| crystal | space group | case | theory | remark | result | lab value |
|---|---|---|---|---|---|---|
| Mg6S5Se | P-3m1 | - | PBEsol | - | calculated E_g (direct) 2.829 eV | - |
| indium niobate (InNbO₄) | C2/m, No. 12 | - | HSE06 | - | calculated E_g (direct) 5.610 eV | - |
| GeSiO4 | Cmmm | -1% biaxial strain in the (001) plane | HSEsol | - | calculated E_g (direct) 5.341 eV | - |
| ScGaWO₆ | P3̄1c, No. 163 | on the lattice of ScInWO6 | HSE06 | - | calculated E_g (direct) 3.822 eV | - |
| delafossite silver aluminum oxide | R3̄m, No. 166 | - | QSGW | - | calculated E_g (direct) 4.864 eV | - |
| TiSn₃S₅Se₃ | P3m1, No. 156 | - | M11 | - | calculated E_g (direct) 5.473 eV | - |
| MoSiGe | P3₂12, No. 153 | +1.5% biaxial strain in the (0001) plane | PBEsol | doubtful: the gap is so narrow that the bands may be crossed or inverted | calculated E_g (direct) 0.314 eV | - |
| stannic bromide (SnBr₄) | I4̄2m, No. 121 | - | M06-SX | - | calculated E_g (direct) 4.404 eV | - |
| CaGaAlSe₂S₂ | P2₁, No. 4 | +1.6% biaxial strain in the (010) plane | LDA | - | calculated E_g (direct) 1.165 eV | - |
| CsNbBr6 | R-3m | on the lattice of CsNbCl6 | HSE06 | - | calculated E_g (direct) 2.162 eV | - |
| TlPbGaF₆ | P3, No. 143 | - | r²SCANh | - | calculated E_g (direct) 5.574 eV | - |
| MgPb2Se3 | P-3m1 | - | B3LYP | - | calculated E_g (direct) 1.531 eV | - |
| Ga₂Sc₃N₅ | R3m, No. 160 | on the lattice of Ga2Al3N5 | HSE12+SOC | - | calculated E_g (direct) 4.560 eV | - |
| Cd₄MgZnSe₅Te | Cm, No. 8 | - | DD-r²SCANH+SOC | - | calculated E_g (direct) 1.962 eV | - |
| potassium bisulfide (KHS) | R3m, No. 160 | - | HSEsol | - | calculated E_g (direct) 4.231 eV | - |
| Mg2GeO4 | Fd-3m | +3% uniaxial strain along [001] | QSGW | - | calculated E_g (direct) 7.312 eV | Mg2GeO4 (spinel, Fd-3m): optical gap = 5.1 eV (film, spectroscopic ellipsometry) |
| 3R-MoTe2 | R3m | - | B1WC | - | calculated E_g (direct) 1.762 eV | MoTe2 (P63/mmc): smallest direct gap = 1.06 eV (roughly, as the A exciton's energy, at an unstated temperature, by spectroscopic ellipsometry, on exfoliated multilayer flakes) |
| AgIrS2 | R3m | - | evGW0@PBEsol | - | calculated E_g (direct) 0.733 eV | - |
| Al4TeSeS2 | R3m | - | HSE06+D3(BJ) | - | calculated E_g (direct) 2.052 eV; hole effective mass (harmonic mean over directions) 0.298 m_0; G_Hill 22.31 GPa; polycrystalline Young's modulus (Hill) 55.74 GPa; single-crystal elastic constant C11 106.5 GPa; single-crystal elastic constant C12 27.96 GPa | - |
| PbCd₂ZnSe₄ | Pm, No. 6 | +1.2% biaxial strain in the (001) plane | DD-RSH-CAM | - | calculated E_g (direct) 2.244 eV | - |
| zinc(II) selenide (ZnSe) | P3m1, No. 156 | - | HSE06 | - | calculated E_g (direct) 2.461 eV | ZnSe (zincblende, F-43m): band gap = 2.67 eV |
| Sc₂InGaN₄ | P3m1, No. 156 | - | DD-r²SCANH | - | calculated E_g (direct) 2.649 eV | - |
| K₂CaH₃F | Immm, No. 71 | -0.5% biaxial strain in the (001) plane | HSE06 | - | calculated E_g (direct) 4.520 eV; total energy per atom referenced to zero strain 0.207 meV atom⁻¹; average of the two in-plane principal stresses (tension taken as positive) -0.341 GPa | - |
| GaB₃Sb₂As₂ | Cm, No. 8 | +2% uniaxial strain along [010], other dimensions held | LC-ωPBE | - | calculated E_g (direct) 5.564 eV | - |
| Hf3ZrO8 | P-43m | - | HSE06 | - | calculated E_g (direct) 6.041 eV | - |
| Cs₂LiAlCl₆ | P3̄m1, No. 164 | - | LDA (VWN) | - | calculated E_g (direct) 4.458 eV | - |
| rhodium tribromide (RhBr₃) | C2/m, No. 12 | - | HSE06 | - | calculated E_g (direct) 2.638 eV | - |
| chromatite (calcium chromate) | - | at 10 GPa | LDA | - | calculated E_g (direct) 2.184 eV | - |
| GaAl₅As₆ | P4̄m2, No. 115 | - | HSE06 | - | calculated E_g (direct) 2.103 eV | - |
| SnGe2S6 | C2/c | - | evGW0@r²SCAN | - | calculated E_g (direct) 3.510 eV | - |
| MgTiN₂ | R3̄m, No. 166 | on the lattice of MgZrN2 | HSE06 | - | calculated E_g (direct) 2.315 eV | - |
| alpha-PbO2-type germanium oxide | - | -1.5% biaxial strain in the (001) plane | TASK | - | calculated E_g (direct) 3.726 eV | unstrained GeO2 (rutile, P42/mnm): band gap = 4.68 eV (10 K, optical absorption) |